Calculated properties

In experiments on Pt0.5Ni0.5 (alloy, disordered fcc, Fm-3m), the band gap is 0 eV (a metal, no gap). With r²SCAN, we obtain for the Pt-Ni compound PtNi (space group R-3m) (ferromagnetic (11-20) sheets with alternating magnetization) a computed VBM–CBM gap of 0.00 eV.
Calculations on cesium hafnium iodide (CsHfI3) (space group P63/mmc) with DFT-LDA yield a cell volume per atom of 35.5 Å³/atom.
With r²SCAN, we obtain for iron bismuth oxide (FeBiO4) (space group I41/a) (P = 6 GPa) an a of 5.049 Å, a c of 10.96 Å, a volumetric mass density of 7.813 g/cm³ and an average nearest-neighbor distance of 1.832 Å.
With HSE, we obtain for CsNaTlPO4 (space group I-4) a computed VBM–CBM gap of 4.84 eV.
With PET-OMat-S (machine-learned potential), we obtain for Fe3AlSiGe (space group P4/nmm) a ΔEf of -0.29 eV per atom.
With r²SCAN, we obtain for the Ta-Nb-Mo compound TaNb2Mo3 (space group P2/m) (-1.5% (001) biaxial strain, out-of-plane dimension fixed) an average nearest-neighbor distance of 2.728 Å, a minimum distance from Mo to its nearest neighbors of 2.725 Å and a longest Mo bond length in the first coordination shell of 2.808 Å.
Calculations on Si2H6O2S (space group Cmcm) with MGGAC (remark: doubtful) yield an electron effective mass m* of 1.09 m_e.
Calculations on magnesium tin antimonide (MgSn2Sb2) (space group R-3m) with HSE yield a ΔEf of -0.11 eV per atom.
Calculations on Sr4Sb2O (space group I4mm) with SCAN yield an electron effective mass m* of 0.24 m_e.
Calculations on magnesium cadmium zinc telluride (MgCd2ZnTe4) (space group P-42m) with r²SCAN yield a cell volume per atom of 32.9 Å³/atom.
In the lab, In3S4 (Fd-3m) shows a volume of 22.02 Å³/atom (diffraction). Calculations on indium sulfide (In3S4) (space group P-43m) with PET-OMat-S (machine-learned potential) yield a cell volume per atom of 28.9 Å³/atom.
With GGA-PBEsol, we obtain for the Rh-Ag-Ru compound RhAgRu6 (space group P2/m) a volumetric mass density of 12.33 g/cm³, an average nearest-neighbor distance of 2.631 Å, an a of 4.652 Å, a b-axis length of 2.681 Å, a c of 8.958 Å and a β (conventional cell) of 100.0 deg.
Calculations on scandium silver vanadium oxide (ScAgV2O7) (space group C2) (uniaxial strain ε = -2.4% along [100]) with HSE yield a longest Ag bond length in the first coordination shell of 2.389 Å and an average transverse strain of 0.922 %.
Calculations on tetragonal silver gallium disulfide (biaxially strained by +3.6% in the (100) plane) with mBEEF yield an electron effective mass m* of 0.19 m_e.
With PET-OMAD-S (machine-learned potential), we obtain for In5BAs4Sb2 (space group P3m1) a ΔEf of 0.10 eV per atom.
Calculations on CsICl6 (space group R-3) with DD-RSH-CAM yield a computed VBM–CBM gap of 4.43 eV.
With r²SCAN, we obtain for yttrium scandium germanide (YScGe) (space group I4/mmm) a ΔEf of -0.86 eV per atom.
With GGA-PBEsol, we obtain for LaYScAlO6 (space group R3) (+1.6% (0001) biaxial strain, out-of-plane dimension fixed) a lowest zone-centre optic mode frequency (negative when imaginary) of 106.2 cm-1, a mean electronic dielectric constant ε∞ of 4.706, a zero-frequency electronic refractive index (directional average) of 2.169 and a birefringence (ne − no) of -0.108.
Calculations on the Ru-Co-Rh compound Ru3Co2Rh3 (space group Pmm2) (P = 7.5 GPa) with PET-OMat-S (machine-learned potential) yield a cell volume per atom of 12.8 Å³/atom.
With DFT-LDA, we obtain for Hf3SSe3Te2 (space group Cm) (-1.5% uniaxial strain along [010]) a computed VBM–CBM gap of 0.00 eV.
Calculations on molybdenum gallium carbide (Mo2GaC) (space group P-6m2) (under +0.75% shear between [1-100] and [11-20]) with MS0 (remark: doubtful: the average over energy may be far from the value at the Fermi level itself, and can even change the other way) yield a D(E) averaged from about 0.2 eV below to about 0.2 eV above EF of 0.537 states/eV per atom.
With r²SCAN, we obtain for titanium vanadium nitride (TiV2N) (space group P4/nmm) a volumetric mass density of 5.851 g/cm³, an average nearest-neighbor distance of 2.117 Å, an a of 3.022 Å, a c of 10.18 Å and a mean bond length between the Ti site and its 5 nearest neighbours of 2.121 Å.
With HISS+SOC, we obtain for Cd3ZnS2Te2 (space group R3m) a computed minimum direct energy gap of 0.967 eV.
Experimentally, unstrained Pu (P21/m) has a volume of 20.04 Å³/atom (diffraction). With r²SCAN, we obtain for Pu (plutonium) (space group Fddd) (biaxially strained by +1.2% in the (010) plane) a cell volume per atom of 17.5 Å³/atom.